- In$_{4}$BiN$_{3}$ (indium bismuth nitride) in #215: optPBE-vdW V/N 21 Å^3/atom
- Be2 Mg1 S2 Se1 in #9, under uniaxial strain of -1.2% in the [001] direction: SG4 V/N 17 Å^3/atom
- WMo$_{2}$O$_{8}$ (tungsten molybdenum oxide) in #164, (0001) plane strained biaxially by +3%, remaining dimensions unchanged: rVV10 (remark: without LO-TO splitting) highest phonon wavenumber at q = 0 (without LO–TO splitting) 910 1/cm
- ZrSnPtS$_{6}$ (zirconium tin platinum sulfide) in #8: optPBE-vdW average electron effective mass 1.03 m_e
- ordered Mg$_{0.5}$Cd$_{0.5}$S in #115: HSE06+BSE 589 nm refractive index with excitonic contributions included 2.453
- Ge1 Sc2 Te1 in #194: HSE06 hybrid DFT lowest zone-centre optic mode frequency (negative when imaginary) 77.95 1/cm
- LiSr$_{2}$LaSe$_{4}$ (lithium strontium lanthanum selenide) in #10: HISS calculated direct band gap 2.549 eV, reciprocal of the direction-averaged inverse hole effective mass 0.688 m_e, Voigt–Reuss–Hill shear modulus 27.32 GPa, Hill-averaged Young's modulus 68.33 GPa, ν$_{H}$ 0.251, longitudinal wave velocity of the polycrystalline aggregate 4.212 km s⁻¹
- GaAsO4 in I41/amd: DFT (PBEsol) V/N 10 Å^3/atom; vs observed: GaAsO4 (P3121): volume 13.61 Å³/atom (173 K, diffraction)
- TaRh in Pnma: HSE06 hybrid DFT DOS near E$_{F}$ (about ±0.2 eV) 0.303 states/eV per atom
- MgCdZn$_{3}$S$_{5}$ (magnesium cadmium zinc sulfide) in #160, +2% uniaxial deformation along [1$\bar{1}$00], cell otherwise fixed: DFT (PBEsol) lowest zone-centre optic mode frequency (negative when imaginary) 36.13 1/cm, mean clamped-ion dielectric constant 5.727, long-wavelength index of refraction (isotropic average) 2.393
- ordered Hf$_{0.5}$Zr$_{1.5}$Pd in #99: r2SCAN+SOC calculated E$_{g}$ 0.0 eV
- Br2 H1 Lu1 in #194: PET-OMAD-S+D3(BJ) (machine-learned potential) V/N 19 Å^3/atom